First-principles data

rev-vdW-DF2 predicts that FeNbTe4 (Pm) (+1.5% biaxial strain in the (001) plane) has a near-Fermi-level density of states (DOS, window half-width ≈ 0.4 eV) of 0.698 states/eV per atom and a mean in-plane stress σ∥ (positive = tensile) of 1.537 GPa.

DFT-PBEsol gives cubic Au₃Sn (Fm-3m, no. 225) (remark: without LO-TO splitting) a maximum zone-center phonon frequency (no LO-TO splitting) of 109 cm^-1.

DFT-HSE06 gives tetragonal Cd₂TeSe (P-4m2, no. 115) a calculated band-gap energy of 1.27 eV.

DFT (LDA) gives Cu a V/N of 10.8 Å³/atom. Experimentally, Cu (Fm-3m) has a volume of 11.60 Å³/atom (diffraction).

B3LYP predicts that Cu2WS2Se2 (P2) (+1.5% uniaxial strain along [010]) has a calculated direct band gap of 2.711 eV.

SevenNet-l3i5 (machine-learned potential) predicts that TaV3O8 (Cmmm) has a bulk modulus B0 of 207 GPa.

HSE03 gives a two-dimensional structure of PbSe a valence band maximum below the vacuum level of 4.58 eV.

PBE+U predicts that monoclinic Tl₂Ti₃VO₉ (C2/m, no. 12) has a formation energy of -2.80 eV atom⁻¹.

DFT-PBEsol predicts that orthorhombic WMo₃ (Pmma, no. 51) (uniaxial [001] strain of +1.2%) has a V/N of 15.5 Å³/atom.

CHGNet 0.3.0 (machine-learned potential) predicts that antifluorite Rb₂Te has a V/N of 53.1 Å³/atom.

DFT-PBE predicts that Ga-I ((100)-plane biaxial strain: +2.4%) has a lowest optical-branch frequency at the BZ center (negative for an imaginary mode) of 79.14 cm^-1.

SevenNet-l3i5 (machine-learned potential) predicts that hexagonal Al₂LuScO₆ (P-6m2, no. 187) has a formation energy of -2.81 eV atom⁻¹.